Simulation summary

At the ωB97M-V//ωB97X-D3(BJ) level, gaseous GeF4(NCMe) (name: (acetonitrile)tetrafluorogermanium) (remark: not checked against measurements) shows a VIE of 13.34 eV, an adiabatic ionization energy (AIE) with the cation as a loose complex of fragments of 11.83 eV, an adiabatic electron affinity (AEA) with the anion as a loose complex of fragments of 1.74 eV and a vertical detachment energy of the anion (weakly bound fragments) of 4.28 eV.

At the transition-state theory on rev-vdW-DF2//r²SCAN+rVV10 level, tetrakis(dimethylamido)hafnium adsorbed on a full inhibitor layer of 1,2,4-triazole (bound by triazole → C2H3N3*; 2.7 per nm²), less one molecule per cell, on bare W(110) (1.48 nm² cell) (remark: not checked against measurements; with estimated vibrations) shows an Arrhenius E_a for molecular desorption at 250 °C of 1.72 eV, a base-10 logarithm of the rate constant for desorption of the intact molecule in s⁻¹ at 150 °C of 3.1, a base-10 logarithm of the rate constant for desorption of the intact molecule in s⁻¹ at 250 °C of 7.1 and a base-10 logarithm of the rate constant for desorption of the intact molecule in s⁻¹ at 350 °C of 9.7.

At the hybrid DFT (HSE06) level, B on Si's site next to P on Si's site in α-quartz SiO2 (space group P3221) (charge +1, spin 1/2, about C1 symmetry, nucleus: O with 2 Si at 1.61 to 1.62 Å, 4.47 Å from the atom with the most spin) shows a p-projected spin magnetization within the atom's PAW sphere of 0.019 electrons.

According to r²SCAN+rVV10, the band of the twist of SiH2 bonded to C and Si (mixed with the rock of CH3 bonded to Si; bend of SiH bonded to three Si; one mode per cell) at the reacting site after the step SiH3CH3(g) → SiH2CH3* + H* (at two bonded surface atoms (bare Si and bare Si)) on Si(110) surface with all other sites capped by H (slab model with a cell area of 1.3 nm²) (remark: not checked against measurements; this method's intensities are noisy on Si and Ge, and weak ones by twofold or more; the product may have lower forms) has an IR intensity per cell from the dynamic dipole normal to the surface of 0.7 km/mol.

According to r²SCAN+rVV10, the reaction O-H* + Hf(MeCp)2Me2 → O-Hf(MeCp)2Me* + CH4 (Hf(MeCp)2Me2 = dimethylbis(methylcyclopentadienyl)hafnium) on amorphous WO3 with 4.1 OH/nm² (model of the native oxide on W) (1.46 nm² periodic slab model) (remark: this method missed its lab check on barriers; one patch of a glass that a learned potential made) has an activation barrier relative to the adsorbed state of 0.27 eV and a transition-state energy relative to the separated reactants of -0.72 eV.

According to scalar-relativistic CCSD(T), an isolated neutral B–Ti atom pair (b = 0 trajectory on the lowest electronic state found, as a function of relative translational energy) (remark: not checked against measurements) has a distance of closest approach at 1 eV of 1.423 angstrom, a distance of closest approach at 3 eV of 1.310 angstrom, a distance of closest approach at 10 eV of 1.119 angstrom, a distance of closest approach at 100 eV of 0.701 angstrom, a distance of closest approach at 300 eV of 0.4964 angstrom and a distance of closest approach at 1000 eV of 0.3066 angstrom.

According to ωB97M-V//r²SCAN+rVV10, the reaction Be (adatom) + Ga (top layer) → Be (top layer) + Ga (adatom) (an adatom's exchange into the top layer) on clean GaAs(110) (1.35 nm² cell) (remark: not checked against measurements) has a reaction energy (negative = exothermic) of -0.88 eV.

At the r²SCAN+rVV10//rev-vdW-DF2 level, Ti(N(CH3)2) adsorbed on Al-terminated γ-TiAl(110) (remark: the same calculation in rev-vdW-DF2 missed its lab check; the energy of spin polarization is rev-vdW-DF2's; the slab's lower magnetic state isn't used) shows a formation energy (reference phases: Ti(s), CH4(g), NH3(g), H2(g)) of 1.05 eV.

According to harmonic transition-state theory on RPBE//rev-vdW-DF2, the reaction SiH3F* → SiH2F* + H* on Si-terminated hexagonal MoSi2(10-11) (remark: the surface itself rearranges; a pose with a barely broken bond is lower; the saddle is mainly another motion than the bond's breaking) has a common logarithm of the rate constant of the back reaction in s⁻¹ per site, at 300 °C and unit coverages of 6.4.

According to r²SCAN+rVV10, Cu grown pseudomorphically on TiN(111), with O filling all sites of the next N layer (remark: this method missed its lab check on wetting; an idealized termination) has an energy per atom to add ML 1, referenced to strain-free bulk metal (negative if wetting) of 1.48 eV, a formation energy per atom of monolayer 2 relative to the unstrained bulk metal of 0.01 eV, a formation energy per atom of monolayer 3 relative to the unstrained bulk metal of 0.39 eV, a change in surface energy on adding the first monolayer, relative to the bulk metal of 3.06 J/m2 and an average energy per atom to desorb the whole first monolayer as free atoms of 2.66 eV.

According to optB88-vdW//rev-vdW-DF2, CH3OH adsorbate on NiSi2(111), Si-terminated (remark: the same calculation in rev-vdW-DF2 missed its lab check) has an E_ad (negative = bound) of -0.49 eV and a formation energy w.r.t. CH4(g) + H2O(g) + H2(g) of 0.66 eV.

At the LAK + Landauer transport level, Ag segregated to the Σ7 (21-30)[0001] symmetric tilt GB in hexagonal close-packed Ru (dopant on Ru site, 1.64 dopant atoms/nm²) (remark: the same calculation in r2SCAN missed its lab check on pure metals' clean boundaries; may not be converged) shows a ΔRA relative to the clean boundary of 0.16 fΩ m², an areal resistance of 0.738 fΩ m², a mean probability of electron backscattering at the interface of 52.0 % and a specific Landauer conductance (per unit area) of 0.7047 ×10¹⁵ S/m².

According to rev-vdW-DF2, SiH3I_ads → SiH3_ads + I_ads on silicon-terminated TiSi2(111) with the C54 structure (remark: it probably has a faster way to split) has a transition-state Si–I bond length for the bond being broken of 2.79 angstrom, a rigid-slab imaginary frequency at the first-order saddle point, given as a positive number of 133 1/cm, a net Bader charge on the adsorbate in the activated complex of -0.16 e and a ZPE correction to E_a,fwd of -0.03 eV.

According to r²SCAN+rVV10//rev-vdW-DF2, the conversion of adsorbed CHC(O)CHO and adsorbed oxygen into adsorbed CHC(O)CO and adsorbed OH on Cu(111) (remark: the same calculation in rev-vdW-DF2 missed its lab check) has a reaction barrier referenced to the separately adsorbed reactants of 0.96 eV.

At the PBEsol ΔSCF on r²SCAN+rVV10 geometries level, an O atom (in C6H17HfN2O; bonded to H and Hf; accepting an H bond from O) of the adsorbed product of the step O-Hf(NEtMe)3* + H2O → O-Hf(NEtMe)2(OH)* + HNEtMe (earlier: Hf(NEtMe)4 binds at O-H and loses NEtMe as HNEtMe) on (0001)-oriented α-Al2O3 with its surface hydroxylated to 15.3 bridging OH per nm² (surface concentration Γ = 0.73 nm⁻²) (remark: not checked against measurements; the product may have lower forms) shows a shift in O 1s core ionisation energy relative to oxygen attached to 2 H in H2O gas of -4.71 eV.

At the DFT (r2SCAN) level, orthorhombic Pd3Ti2 (space group #63) (a > b > c setting) shows an a-axis lattice constant of 14.296 angstrom, a b-axis length of 4.690 angstrom and a c-axis length of 4.597 angstrom. Experimentally, it has a = 14.33, b = 4.64, c = 4.61 Å (diffraction, on the paper's own axes).

At the r²SCAN+rVV10 level, one CH4 molecule in B- and P-doped silica glass with B:P:Si = 3:2:14 (simulated as Si28B6P4O75) (saddle point at one cell's bottleneck, ring of 7 Si + 1 B + 3 P + 11 O, center 2.22 Å from the closest atom of the pristine glass, closest contact d(H–O) = 2.15 Å) (remark: the glass is a bond-switching model) shows a rigid-host harmonic frequency ω of guest mode 7 (in descending order of frequency) of 1350 1/cm, a rigid-host harmonic frequency ω of guest mode 8 (in descending order of frequency) of 1330 1/cm, a rigid-host harmonic frequency ω of guest mode 9 (in descending order of frequency) of 1310 1/cm, a rigid-host harmonic frequency ω of guest mode 10 (in descending order of frequency) of 410 1/cm, a rigid-host harmonic frequency ω of guest mode 11 (in descending order of frequency) of 400 1/cm and a rigid-host harmonic frequency ω of guest mode 12 (in descending order of frequency) of 350 1/cm.

According to ωB97M-V with measured sublimation enthalpies and rev-vdW-DF2's formation energy of the solid, the reaction 5 MoI4(g) + 38/3 SiH3Cl(g) → Mo5Si3(s) + 20/3 SiClI3(g) + 3 SiCl2(g) + 19 H2(g) (remark: this method missed its lab check) has a heat of reaction at 298 K (ΔH) of -13.66 eV.

At the ωB97M-V/SMD//B3LYP-D4 level, the aqueous cleavage of the Si-N bond of Si(NH2)2F-NHSiH3 (a cluster model of silicon nitride) by F⁻ (3 further explicit waters, etchant at 1 mol/L, associative path) (remark: this method missed its lab check; ωB97M-V's Si-N barriers are far below those from measured etch rates) shows a largest free energy barrier at 25 °C measured from the reactants or any preceding minimum of 71.7 kJ mol⁻¹, a log10 k (Eyring, per bond, k in s⁻¹, 25 °C, 1 M etchant) of 0.2 and a log10 k_Eyring (second order, per bond, k in L mol⁻¹ s⁻¹, dilute limit, 25 °C) of 0.2.

According to ωB97X-D3(BJ), gaseous RuOCl2⁻ (doublet, anion of: dichlorooxoruthenium) has a Hirshfeld charge on Ru of 0.22 e, a Hirshfeld charge on O of -0.39 e, a Hirshfeld net atomic charge on each chlorine of -0.42 e, a Hirshfeld ρ_s(Ru) of 0.72, a Hirshfeld ρ_s(O) of 0.23 and a Hirshfeld atomic spin population of each Cl of 0.03.

According to r²SCAN+rVV10//rev-vdW-DF2, the reaction Al(EtCp)Cl* → AlCl* + (EtCp)* on Al/Ni-terminated NiAl(110) (remark: the same calculation in rev-vdW-DF2 missed its lab check; the saddle has no imaginary mode on a rigid slab) has a barrier height from the adsorbed reactant to the transition state of 0.44 eV.

At the DFT (r2SCAN) level, an O atom (neighbours Ga at 1.90 Å (which has 4 O), Zn at 1.96 Å (3 O), Zn at 2.08 Å (4 O), In at 2.26 Å (5 O); 2.98 Å from the defect) at an O vacancy (charge +2; the missing O was bonded to 1 In and 2 Zn; nearest metals Zn at 2.2 Å, In at 2.6 Å, Zn at 2.9 Å, Zn at 3.2 Å and In at 3.2 Å) in a-In–Ga–Zn–O with cation ratio In:Ga:Zn = 3:1:2 (remark: such values missed their lab check; a learned potential made the glass) shows a ¹⁷O quadrupole coupling constant (C_Q) of 2.51 MHz and a η (EFG) of 0.58.

According to r²SCAN on r²SCAN+rVV10 geometries, a free-standing (101) film of 8 cation layers cut from polar orthorhombic (Pca21) Hf0.5Zr0.5O2 (polar axis c, Hf and Zr in alternate planes, with 4 H2O taken up on each face per 37 Å² cell) (remark: not checked against measurements) has a polymorph energy of the bulk from which the slab was cut, measured from the monoclinic (P21/c) bulk of 54.6 meV per cation.

At the hybrid DFT (HSE06) level, the N-for-O substitution in amorphous In-Zn oxide with 5 In to every 1 Zn (at the oxygen site whose three bonds to indium measured 2.09, 2.14 and 2.19 Å before defect formation) (remark: a learned potential made the glass; not checked against measurements, and a related check on crystals missed; a single hole may be bound too weakly; one site in one model) shows a correlation energy U of -0.36 eV.